Calculated properties

Crystal, Symmetry, measured, Method, Remark, Highest phonon wavenumber at q = 0 (without LO–TO splitting) [cm-1]
cubic barium difluoride, Fm3̄m, "highest zone-centre phonon = 240.9 cm⁻¹ (fluorite, single crystal, 300 K, Raman spectroscopy)", PBE, without LO-TO splitting, 230
rhombohedral Bi2Te3, R-3m, "highest zone-centre phonon = 134 cm⁻¹ (tetradymite, Raman spectroscopy)", BEEF-vdW, without LO-TO splitting, 135
B1 strontium monoselenide, -, zone-centre TO phonon = 141 cm⁻¹, SCAN, without LO-TO splitting, 141
BN, F-43m, highest zone-centre phonon = 1054 cm⁻¹, r2SCAN+D4, without LO-TO splitting, 1051
Cs2SnI6, Fm-3m, -, MS2, without LO-TO splitting, 162
skutterudite cobalt triarsenide, -, -, PBE, without LO-TO splitting, 307
rock salt calcium monoselenide, Fm3̄m, "highest zone-centre phonon = 168 cm⁻¹ (single crystal, infrared reflection)", AM05, without LO-TO splitting, 176
zero-dimensional perovskite Cs4PbBr6, R-3c, "Cs4PbBr6 (R-3c): highest zone-centre phonon = 126 cm⁻¹ (film, Raman spectroscopy)", r2SCAN-L, without LO-TO splitting, 121